Computed values

CaMgO4Sn [Imma] by r2SCAN shifted to the HSE06 gap → long-wavelength index of refraction 1.80, electronic contribution to the dielectric constant 3.23, refractive index at 589 nm 1.83, long-wavelength birefringence 0.054, birefringence (λ = 589 nm) 0.058, Abbe number (νd) 39
Hg2(HF2)F3 [Cmcm] by r2SCAN shifted to the HSE06 gap → long-wavelength index of refraction 1.55, electronic contribution to the dielectric constant 2.42, refractive index at 589 nm 1.59, long-wavelength birefringence 0.066, birefringence (λ = 589 nm) 0.080, Abbe number (νd) 24
Ni3Ge2O5(OH)4 [P31m] by r2SCAN+U+rVV10 shifted to the HSE06 gap → long-wavelength index of refraction 1.74, electronic contribution to the dielectric constant 3.02, refractive index at 589 nm 1.76, long-wavelength birefringence 0.026, birefringence (λ = 589 nm) 0.024, Abbe number (νd) 41
K3MnN3 [C2/m] by r2SCAN shifted to the HSE06 gap → long-wavelength index of refraction 2.19, electronic contribution to the dielectric constant 4.81, refractive index at 589 nm 2.40, long-wavelength birefringence 0.556, birefringence (λ = 589 nm) 0.846, direct optical absorption onset E_onset at 1 μm⁻¹ 2.55 eV
CrCs2RhS4 [C2/c] by r2SCAN+rVV10 shifted to the HSE06 gap → long-wavelength index of refraction 2.88, electronic contribution to the dielectric constant 8.30, refractive index at 589 nm 2.90, long-wavelength birefringence 0.995, birefringence (λ = 589 nm) 1.682, direct optical absorption onset E_onset at 1 μm⁻¹ 1.00 eV
BiCsMgSe3 [P21/m] by r2SCAN shifted to the HSE06 gap + spin-orbit coupling → long-wavelength index of refraction 2.64, electronic contribution to the dielectric constant 6.95, refractive index at 589 nm 3.45, long-wavelength birefringence 0.345, birefringence (λ = 589 nm) 1.190, direct optical absorption onset E_onset at 1 μm⁻¹ 1.89 eV
Sr4CoSbO8 [Cmmm] by r2SCAN+U shifted to the HSE06 gap → long-wavelength index of refraction 1.93, electronic contribution to the dielectric constant 3.74, refractive index at 589 nm 1.99, long-wavelength birefringence 0.135, birefringence (λ = 589 nm) 0.175, Abbe number (νd) 20
Ac2NpRb2S6 [C2/m] by r2SCAN+rVV10 shifted to the HSE06 gap → long-wavelength index of refraction 2.03, electronic contribution to the dielectric constant 4.11, refractive index at 589 nm 2.10, long-wavelength birefringence 0.137, birefringence (λ = 589 nm) 0.165, Abbe number (νd) 17
Br6InNa3Rb2 [C2/m] by r2SCAN+rVV10 shifted to the HSE06 gap → long-wavelength index of refraction 1.80, electronic contribution to the dielectric constant 3.23, refractive index at 589 nm 1.85, long-wavelength birefringence 0.030, birefringence (λ = 589 nm) 0.033, Abbe number (νd) 19
BaCaCdSe3 [Cmcm] by r2SCAN+rVV10 shifted to the HSE06 gap → long-wavelength index of refraction 2.38, electronic contribution to the dielectric constant 5.67, refractive index at 589 nm 2.53, long-wavelength birefringence 0.011, birefringence (λ = 589 nm) 0.009, direct optical absorption onset E_onset at 1 μm⁻¹ 2.80 eV
BCsO3Rb2 [Pmmn] by r2SCAN shifted to the HSE06 gap → long-wavelength index of refraction 1.65, electronic contribution to the dielectric constant 2.74, refractive index at 589 nm 1.68, long-wavelength birefringence 0.051, birefringence (λ = 589 nm) 0.058, Abbe number (νd) 42
Cs3KCr2Br9 [P-3m1] by r2SCAN+U+rVV10 shifted to the HSE06 gap → long-wavelength index of refraction 2.67, electronic contribution to the dielectric constant 7.12, refractive index at 589 nm 1.89, long-wavelength birefringence 1.442, birefringence (λ = 589 nm) 0.709, direct optical absorption onset E_onset at 1 μm⁻¹ 0.47 eV
Cr2Na3S6Ti [C2/m] by r2SCAN shifted to the HSE06 gap → long-wavelength index of refraction 2.45, electronic contribution to the dielectric constant 6.01, refractive index at 589 nm 2.73, long-wavelength birefringence 0.281, birefringence (λ = 589 nm) 0.530, direct optical absorption onset E_onset at 1 μm⁻¹ 2.07 eV
C14H11Br2N3O2 [P-1] by r2SCAN+rVV10 shifted to the HSE06 gap → long-wavelength index of refraction 1.82, electronic contribution to the dielectric constant 3.30, refractive index at 589 nm 1.89, long-wavelength birefringence 0.330, birefringence (λ = 589 nm) 0.412, Abbe number (νd) 14
Na2NpO6Sn [P21/c] by r2SCAN shifted to the HSE06 gap → long-wavelength index of refraction 2.03, electronic contribution to the dielectric constant 4.13, refractive index at 589 nm 2.09, long-wavelength birefringence 0.004, birefringence (λ = 589 nm) 0.004, Abbe number (νd) 22
Ag2PbZrF8 [Pmmm] by r2SCAN shifted to the HSE06 gap → long-wavelength index of refraction 1.69, electronic contribution to the dielectric constant 2.85, refractive index at 589 nm 1.71, long-wavelength birefringence 0.009, birefringence (λ = 589 nm) 0.011, Abbe number (νd) 46
AgFPoSr [P4/nmm] by r2SCAN shifted to the HSE06 gap + spin-orbit coupling → long-wavelength index of refraction 2.79, electronic contribution to the dielectric constant 7.76, refractive index at 589 nm 2.99, long-wavelength birefringence 0.151, birefringence (λ = 589 nm) 0.058, direct optical absorption onset E_onset at 1 μm⁻¹ 0.79 eV
orthorhombic Ga2Se3 [Imm2] by r2SCAN+rVV10 shifted to the HSE06 gap → long-wavelength index of refraction 2.63, electronic contribution to the dielectric constant 6.91, refractive index at 589 nm 2.86, long-wavelength birefringence 0.080, birefringence (λ = 589 nm) 0.078, direct optical absorption onset E_onset at 1 μm⁻¹ 2.06 eV [experiment: Ga2Se3 (F-43m): refractive index 2.7 (Wemple-DiDomenico fit to the index from reflectance below the gap); Ga2Se3 (phase not stated): electronic permittivity 8.9]
Rb3La3CeS8 [R-3m] by r2SCAN+rVV10 shifted to the HSE06 gap → long-wavelength index of refraction 2.10, electronic contribution to the dielectric constant 4.42, refractive index at 589 nm 2.22, long-wavelength birefringence 0.164, birefringence (λ = 589 nm) 0.224, direct optical absorption onset E_onset at 1 μm⁻¹ 2.81 eV
Br12NaV5 [P1] by r2SCAN+U+rVV10 shifted to the HSE06 gap → long-wavelength index of refraction 2.03, electronic contribution to the dielectric constant 4.11, refractive index at 589 nm 1.91, long-wavelength birefringence 0.144, birefringence (λ = 589 nm) 0.092, direct optical absorption onset E_onset at 1 μm⁻¹ 1.40 eV
AlCoFeO4 [P41] by r2SCAN+U shifted to the HSE06 gap → long-wavelength index of refraction 2.03, electronic contribution to the dielectric constant 4.13, refractive index at 589 nm 2.13, long-wavelength birefringence 0.007, birefringence (λ = 589 nm) 0.016, direct optical absorption onset E_onset at 1 μm⁻¹ 2.61 eV
GaInTe3 [P21/c] by r2SCAN+rVV10 shifted to the HSE06 gap → long-wavelength index of refraction 3.11, electronic contribution to the dielectric constant 9.65, refractive index at 589 nm 3.76, long-wavelength birefringence 0.184, birefringence (λ = 589 nm) 0.302, direct optical absorption onset E_onset at 1 μm⁻¹ 1.67 eV
Li7TaO6 [R3] by r2SCAN shifted to the HSE06 gap → long-wavelength index of refraction 1.79, electronic contribution to the dielectric constant 3.20, refractive index at 589 nm 1.82, long-wavelength birefringence 0.032, birefringence (λ = 589 nm) 0.036, Abbe number (νd) 40
yttrium orthoborate (YBO3) [Cmcm] by r2SCAN shifted to the HSE06 gap → long-wavelength index of refraction 1.78, electronic contribution to the dielectric constant 3.17, refractive index at 589 nm 1.80, long-wavelength birefringence 0.011, birefringence (λ = 589 nm) 0.011, Abbe number (νd) 66
AsPRb6 [P-6m2] by r2SCAN+rVV10 shifted to the HSE06 gap → long-wavelength index of refraction 2.60, electronic contribution to the dielectric constant 6.78, refractive index at 589 nm 2.18, long-wavelength birefringence 0.213, birefringence (λ = 589 nm) 1.148, direct optical absorption onset E_onset at 1 μm⁻¹ 0.67 eV
VBO4 [P-1] by r2SCAN shifted to the HSE06 gap → long-wavelength index of refraction 2.01, electronic contribution to the dielectric constant 4.04, refractive index at 589 nm 2.08, long-wavelength birefringence 0.042, birefringence (λ = 589 nm) 0.049, Abbe number (νd) 20
AcAtBi2O4 [P4/mmm] by r2SCAN shifted to the HSE06 gap + spin-orbit coupling → long-wavelength index of refraction 3.03, electronic contribution to the dielectric constant 9.18, refractive index at 589 nm 2.74, long-wavelength birefringence 0.679, birefringence (λ = 589 nm) 0.036, direct optical absorption onset E_onset at 1 μm⁻¹ 0.55 eV
KPbPaS4 [Imma] by r2SCAN+rVV10 shifted to the HSE06 gap → long-wavelength index of refraction 2.35, electronic contribution to the dielectric constant 5.50, refractive index at 589 nm 2.52, long-wavelength birefringence 0.165, birefringence (λ = 589 nm) 0.209, direct optical absorption onset E_onset at 1 μm⁻¹ 2.90 eV
AgN2P [I-42d] by r2SCAN shifted to the HSE06 gap → long-wavelength index of refraction 2.25, electronic contribution to the dielectric constant 5.07, refractive index at 589 nm 2.30, long-wavelength birefringence 0.037, birefringence (λ = 589 nm) 0.042, Abbe number (νd) 34
Tl2Ni3PtSe6 [P-3m1] by r2SCAN shifted to the HSE06 gap → long-wavelength index of refraction 3.85, electronic contribution to the dielectric constant 14.9, refractive index at 589 nm 4.84, long-wavelength birefringence 0.415, birefringence (λ = 589 nm) 0.695, direct optical absorption onset E_onset at 1 μm⁻¹ 1.46 eV
Ba2N3P [Cmce] by r2SCAN shifted to the HSE06 gap → long-wavelength index of refraction 2.28, electronic contribution to the dielectric constant 5.21, refractive index at 589 nm 2.40, long-wavelength birefringence 0.049, birefringence (λ = 589 nm) 0.083, direct optical absorption onset E_onset at 1 μm⁻¹ 2.58 eV
K2SnTe3 [Cmce] by r2SCAN+rVV10 shifted to the HSE06 gap → long-wavelength index of refraction 2.70, electronic contribution to the dielectric constant 7.27, refractive index at 589 nm 3.71, long-wavelength birefringence 0.239, birefringence (λ = 589 nm) 0.250, direct optical absorption onset E_onset at 1 μm⁻¹ 2.06 eV